DFT results

PET-MAD-S 1.6+D3(BJ) (machine-learned potential) run on ordered HgSe0.5S0.5 (P-4m2) finished: polycrystalline shear modulus in the Voigt-Reuss-Hill approximation = 12.32 GPa, E_Hill = 34.28 GPa, elastic modulus C11 = 75.25 GPa, elastic modulus C12 = 34.81 GPa, elastic modulus C13 = 48.48 GPa, elastic modulus C33 = 59.90 GPa
DFT (LDA) run on ZrTiWC (P-6m2) finished: ΔH_f = -0.25 eV/atom
r2SCAN+rVV10 run on TlInS3 (R3m), on the lattice of TlInSe3 finished: theoretical smallest valence-to-conduction band gap at the same k-point = 0.550 eV
DFT-PBEsol run on AgCoAl (I4mm), +3% biaxial strain in the (001) plane finished: out-of-plane strain ε_⊥ for the (001) orientation = -3.916 %
rSCAN run on MgZn2O3 (P63mc), under 12 GPa pressure finished: theoretical band gap E_g = 2.05 eV [experiment: MgZn2O3 (alloy, P63mc): band gap 3.99 eV (film, optical transmission)]
LDA+U run on FeTaO2Se2 (P2/m) finished: density of electronic states g(E) within roughly 0.4 eV on either side of the Fermi level = 0.352 states/eV per atom, maximum atom-resolved spin moment = 3.570 Bohr magnetons
SevenNet-l3i5 (machine-learned potential) run on hcp Zn, +0.75% biaxial strain parallel to (11-20) (remark: without LO-TO splitting) finished: highest optical phonon frequency at Γ = 127 cm⁻¹ [experiment: unstrained Zn (hcp, P63/mmc): highest zone-centre phonon 4.57 THz (80 K, Γ3+ mode)]
DFT (LDA) run on Sn2AsBr (Pmn21) (remark: doubtful: the gap is so narrow that the bands may be inverted) finished: electron effective mass = 0.20 m_0
DFT-r2SCAN run on ordered Cd0.25Zn0.75S0.5Se0.5 (R3m), +1.2% biaxial strain parallel to (11-20) finished: minimum optical phonon frequency ω_min at the Γ point (imaginary modes negative) = 38.73 cm⁻¹, mean high-frequency relative permittivity = 5.979, polarization-averaged long-wavelength refractive index = 2.445
DFT (LDA) run on GeO2 (P43212) finished: theoretical smallest valence-to-conduction band gap at the same k-point = 3.111 eV [experiment: GeO2 (rutile, P42/mnm): band gap 4.6 eV (single crystal, spectroscopic ellipsometry)]
DFT-PBE run on SrSnSe2 (Imma) finished: harmonic mean of the directional hole effective masses = 0.061 m_0, relative energy vs. R-3m ordering = -18.61 meV/atom
DFT-PBE run on Si2CSn (Pmm2), under 5 GPa pressure finished: density of electronic states g(E) within roughly 0.2 eV on either side of the Fermi level = 0.236 states/eV per atom, average Fermi velocity = 8.879 10⁵ m/s
DFT-r2SCAN run on Al2BP3 (C2221), C2221 order (remark: doubtful: it includes the strain energy of another functional's geometry) finished: relative energy vs. I-4m2 ordering = -75.47 meV/atom
DFT-PBE run on Ga3AlN2P2 (P3m1), -1% biaxial strain in the (11-20) plane finished: density of electronic states g(E) within roughly 0.2 eV on either side of the Fermi level = 0.077 states/eV per atom
r2SCAN+rVV10 run on NbPt2Te6 (C2/m) (remark: doubtful: it includes the strain energy of another functional's geometry) finished: ΔH_f = -0.35 eV/atom
rigid-ion Morse (force field) run on ordered Mg0.75Zn0.25O (P-43m), -1.5% biaxial strain parallel to (001) finished: average volume per atom = 11.9 Å³/atom
WC run on chalcopyrite MgSnAs2 finished: electron effective mass = 0.04 m_0
DFT (LDA) run on diamond-cubic Ge (Fd-3m) finished: average volume per atom = 22.3 Å³/atom [experiment: volume 22.64 Å³/atom (298 K, diffraction)]
DFT-PBE run on AgInI2, isolated sheet finished: theoretical smallest valence-to-conduction band gap at the same k-point = 2.259 eV
DFT-r2SCAN run on Mo2S2SeTe (P3m1) (remark: doubtful: it includes the strain energy of another functional's geometry) finished: ΔH_f = -0.72 eV/atom
DFT-PBEsol run on V3Mn3Sn2 (Amm2), +1.6% biaxial strain parallel to (001) finished: distance from Mn to its farthest first-shell neighbor = 2.850 Å, out-of-plane strain ε_⊥ for the (001) orientation = -1.543 %
DFT-PBE run on NdMn9Si2 (I41/amd) finished: ΔH_f = -0.12 eV/atom
MACE-MPA-0 (machine-learned potential) run on AgMnF3 (Pm-3m) (remark: not the ground state) finished: polycrystalline shear modulus in the Voigt-Reuss-Hill approximation = 20.13 GPa, E_Hill = 55.45 GPa, max. Γ phonon freq. (computed cell) = 510.9 cm⁻¹, Poisson's ratio (Voigt–Reuss–Hill average) = 0.377, isotropic aggregate V_P = 4.527 km/s, isotropic aggregate V_S = 2.011 km/s
DFT-PBE run on CoCuAl2 (P4/mmm), at 6 GPa (remark: doubtful) finished: maximum atom-resolved spin moment = 0.328 Bohr magnetons